{"formula": "ZnMgSSe", "sg": "#156", "case": "(0001) plane strained biaxially by -1.2%", "xc": "DFT (PBEsol)", "static k value": 8.2}
{"formula": "GaTe", "case": "atomically thin sheet, biaxial strain ε∥ = +1%", "xc": "r2SCAN+rVV10", "harmonic mean of the directional hole effective masses [m_0]": 1.670}
{"formula": "ScIn2BN4", "sg": "#8", "xc": "DFT (PBEsol)", "mean distance between the indium site and the 4 closest atoms [Å]": 2.146}
{"formula": "B2NP", "sg": "#38", "case": "P = 2 GPa", "xc": "optB88-vdW", "conduction-band effective mass [m_0]": 0.43}
{"formula": "Sn2Ag3Au3", "sg": "#25", "xc": "DFT (PBEsol)", "cell volume per atom [A^3/atom]": 18.3}
{"formula": "GaS", "sg": "#187", "xc": "PBE+D3(BJ)", "harmonic mean of the directional hole effective masses [m_0]": 0.395}
{"formula": "Sn3CdO4", "sg": "#123", "xc": "DFT (PBE)", "unit-cell parameter a [Å]": 3.547, "ρ [g/cm³]": 6.778}
{"formula": "V2CaBaO6", "sg": "#187", "xc": "DFT (PBEsol)", "remark": "doubtful", "mean density of states in a window of roughly ±0.2 eV centred on EF [states/eV per atom]": 0.477, "spin polarisation in the vicinity of the Fermi level [%]": 78.20}
{"formula": "NbS2Cl2", "case": "atomically thin sheet", "xc": "DFT (PBEsol)", "average in-plane Young's modulus of the sheet [N/m]": 54.62}
{"formula": "SnS2", "case": "atomically thin sheet", "xc": "PW91", "EA [eV]": 5.31}
{"formula": "Lu2LaSbO6", "sg": "#155", "xc": "AM05", "remark": "doubtful: it includes the strain energy of another functional's geometry", "E_f [eV atom⁻¹]": -2.83}
{"formula": "ordered LiCl0.8Br0.2", "sg": "#139", "case": "P = 8 GPa", "xc": "HSE03", "calculated band-gap energy [eV]": 7.26}
{"formula": "hcp Al", "case": "(0001) plane strained biaxially by -0.8%", "xc": "SevenNet-l3i5 (machine-learned potential)", "lowest optical phonon frequency at Γ (imaginary shown as negative) [cm^-1]": 124.4}
{"formula": "AlPS4", "sg": "#112", "case": "(001) plane strained biaxially by +3%", "experiment": "unstrained AlPS4 (P222): volume 23.99 Å³/atom (diffraction)", "xc": "rev-vdW-DF2", "cell volume per atom [A^3/atom]": 24.7}
{"formula": "fcc Ti", "case": "uniaxial strain ε = +0.8% along [110]", "xc": "PET-OMat-S (machine-learned potential)", "strain energy per atom [meV atom⁻¹]": 0.306, "applied uniaxial stress (σ > 0 for tension) [GPa]": 0.709}
{"formula": "CoIr", "sg": "#166", "case": "uniaxial strain ε = +1.2% along [11-20]", "xc": "DFT-LDA", "magnetic moment per atom [μB per atom]": 0.00}
{"formula": "Ti4CN", "sg": "#119", "case": "(001)-plane biaxial strain: +1%, cell clamped out of plane", "xc": "optB88-vdW", "mean density of states in a window of roughly ±0.2 eV centred on EF [states/eV per atom]": 0.561}
{"formula": "ZnMg6S7", "sg": "#166", "case": "uniaxial strain ε = +1% along [0001]", "xc": "r2SCAN+D3(BJ)", "harmonic mean of the directional hole effective masses [m_0]": 0.905}
{"formula": "Zn2SrGe2", "sg": "#139", "case": "P = 0.5 GPa", "xc": "DFT (PBE)", "cell volume per atom [A^3/atom]": 20.9}
{"formula": "InCdGaO4", "sg": "#160", "xc": "DFT-LDA", "harmonic mean of the directional hole effective masses [m_0]": 1.032}
{"formula": "Al2ZnO4 spinel", "sg": "#227", "experiment": "shear modulus 95.1 GPa (gahnite, Voigt-Reuss-Hill average, Brillouin scattering), Young's modulus 242 GPa (spinel, ceramic, fully dense), C11 295 GPa (spinel, single crystal, 298 K, Brillouin scattering), C12 163 GPa (spinel, single crystal, 298 K, Brillouin scattering), C44 139 GPa (spinel, single crystal, 298 K, Brillouin scattering)", "xc": "DFT (PBEsol)", "polycrystalline shear modulus in the Voigt-Reuss-Hill approximation [GPa]": 103.7, "E_Hill [GPa]": 265.7, "second-order elastic constant C11 [GPa]": 290.9, "second-order elastic constant C12 [GPa]": 157.4, "second-order elastic constant C44 [GPa]": 139.4}
{"formula": "ordered PbSn0.75Ge0.25", "sg": "#215", "xc": "r2SCAN meta-GGA", "mean density of states in a window of roughly ±0.2 eV centred on EF [states/eV per atom]": 0.166}
{"formula": "Tl2SbBi", "sg": "P4/mmm", "case": "-2% uniaxial strain along [001]", "xc": "optB88-vdW", "mean density of states in a window of roughly ±0.2 eV centred on EF [states/eV per atom]": 0.475, "Fermi velocity averaged over the Fermi surface [10⁵ m/s]": 6.466}
{"formula": "Al4TeSe2S", "sg": "#156", "xc": "PBE+D3(BJ)", "calculated band-gap energy [eV]": 0.57}